DFT results

Q: What does r2SCAN+rVV10 give for AgErBaSe₃ (space group Cmcm, orthorhombic)?
A: The ΔE(VB1–VB2) is 0.01 eV.

Task: estimate the r2SCAN meta-GGA result for AuCu₅Y₆ (space group Cmmm, orthorhombic).
Answer: ε_2 at 0.5 eV excluding the intraband (Drude) term 57, ε_2 at 0.75 eV excluding the intraband (Drude) term 50, ε_2 at 1 eV excluding the intraband (Drude) term 32, ε_2 at 1.25 eV excluding the intraband (Drude) term 14, ε_2 at 1.5 eV excluding the intraband (Drude) term 7.2 and ε_2 at 2 eV excluding the intraband (Drude) term 5.3

Q: What does r2SCAN meta-GGA give for Au2GaAl (space group R3m)?
A: The reflectance at 450 nm is 72 %, the reflectance at 550 nm is 76 %, the reflectance at 633 nm is 79 % and the reflectance at 650 nm is 79 %.

Task: estimate the r2SCAN+rVV10 result for RbAsCl₆ (space group F4̄3m, cubic).
Answer: V_zz(Rb) 0.00 ×10²¹ V/m², V_zz(As) 0.00 ×10²¹ V/m², V_zz(Cl) 29.9 ×10²¹ V/m², EFG asymmetry parameter η at the Cl site 0.13, Cl quadrupolar coupling constant C_Q (absolute value) 59.0 MHz and highest-frequency Cl NQR line 29.6 MHz

Q: What does r2SCAN meta-GGA give for AuPd₉Ta₂ (space group P4/mmm, tetragonal)?
A: The DOS at E_F is 0.20 per eV per atom.

Q: What does r2SCAN meta-GGA give for IrLaCa₂Sr (space group P4/mmm, tetragonal)?
A: The bulk modulus B is 35 GPa.

Task: estimate the r2SCAN meta-GGA result for Pd₉V₂Hf (space group I4/mmm, tetragonal).
Answer: mean Bader charge on hafnium atoms 1.85 e, mean Bader charge on vanadium atoms 1.28 e and mean Bader charge on palladium atoms -0.49 e

Q: What does r2SCAN meta-GGA give for ScPdGa2 (space group Pnma)?
A: The perceptual lightness L* is 80, the a* is -2, the b* (CIELAB color) is 3 and the C* value in CIELAB color space is 3.

Task: estimate the r2SCAN+rVV10 result for CaCs₂IBr₃ (space group Immm, orthorhombic).
Answer: V_zz(Cs) -3.42 ×10²¹ V/m², EFG asymmetry parameter η at the Cs site 0.21, Cs quadrupolar coupling constant C_Q (absolute value) 0.284 MHz, highest-frequency Cs NQR line 0.061 MHz, V_zz(Ca) 1.01 ×10²¹ V/m² and EFG asymmetry parameter η at the Ca site 0.69

In the lab, VMnCoGa (alloy, Fm-3m) shows a saturation moment per atom of 0.0925 μB (5 K, magnetization).
Task: estimate the r2SCAN meta-GGA result for VMnCoGa (space group P-43m).
Answer: μ_0M 0.012 T and spin polarisation at the Fermi level -70 %

Q: What does r2SCAN meta-GGA give for Ir2HfIn (space group I4/mmm)?
A: The In quadrupolar coupling constant C_Q (absolute value) is 22.3 MHz and the highest-frequency In NQR line is 3.71 MHz.

Task: estimate the r2SCAN meta-GGA result for InBa₂O₃Cl (space group P4/nmm, tetragonal).
Answer: Cl quadrupolar coupling constant C_Q (absolute value) 2.67 MHz and highest-frequency Cl NQR line 1.33 MHz

Q: What does r2SCAN meta-GGA give for K3HoSi2O7 (space group P63/mcm)?
A: The m* of holes parallel to the (001) plane is 1.6 mₑ and the hole mass parallel to the c-axis is 9.7 mₑ.

Q: What does r2SCAN meta-GGA give for SrMg4Zn (space group Pmma)?
A: The perceptual lightness L* is 90, the a* is 0.00, the b* (CIELAB color) is -1 and the C* value in CIELAB color space is 1.

Task: estimate the r2SCAN shifted to the HSE06 gap result for NbNaKOF₅ (space group P4/nmm, tetragonal).
Answer: n_⊥c (λ = 589 nm) 1.45 and refractive index at 589 nm for light polarized along c 1.59

Task: estimate the r2SCAN+U result for Ba₂CoAs₂O₈ (space group P1̄, triclinic).
Answer: shortest As–O bond length 1.68 Å, shortest Co–O bond length 2.06 Å and shortest Ba–O bond length 2.63 Å

Task: estimate the r2SCAN meta-GGA result for BaCuZnGe2 (space group I-4m2).
Answer: shear modulus G 41.6 GPa, elastic modulus (E) 103 GPa, Poisson's ratio σ 0.24, D_calc 6.60 g/cm3, K 66.0 GPa and universal anisotropy factor A_U 0.33

Q: What does r2SCAN+U give for Sn₂NpNaCl₈ (space group P1̄, triclinic)?
A: The μ_0M is 0.13 T.

Q: What does r2SCAN meta-GGA give for ScNb2Mn3 (space group P4/mmm)?
A: The perceptual lightness L* is 76, the a* is 0.00, the b* (CIELAB color) is 7 and the C* value in CIELAB color space is 7.

Q: What does r2SCAN shifted to the HSE06 gap + SOC give for Bi₂(SO₄)₃ (dibismuth trisulfate) (space group R3̄c, rhombohedral)?
A: The n_∞ is 1.71, the ion-clamped dielectric constant is 2.93, the index of refraction at 589 nm is 1.75, the zero-frequency electronic birefringence Δn(0) is 0.001, the birefringence at a wavelength of 589 nm is 0.001 and the Abbe number is 26.

Q: What does r2SCAN meta-GGA give for LaAsO3 (space group P21/m)?
A: The V/N is 14.2 Å³/atom.

Q: What does r2SCAN meta-GGA give for Sc3Ga2Ge3 (space group I4cm)?
A: The ΔH_f is -0.66 eV per atom.

Q: What does r2SCAN meta-GGA give for Mn5Pd6Au (space group Immm)?
A: The Mn 3d PDOS per atom integrated over occupied states is 5.4, the barycentre of the filled part of the Mn 3d band referenced to the Fermi energy is -3.37 eV, the Pd 4d PDOS per atom integrated over occupied states is 9.4, the barycentre of the filled part of the Pd 4d band referenced to the Fermi energy is -3.10 eV, the Au 5d PDOS per atom integrated over occupied states is 9.7 and the barycentre of the filled part of the Au 5d band referenced to the Fermi energy is -4.63 eV.

Q: What does r2SCAN meta-GGA give for CuSi2P3 (space group Imm2)?
A: The DOS at E_F is 0.050 per eV per atom.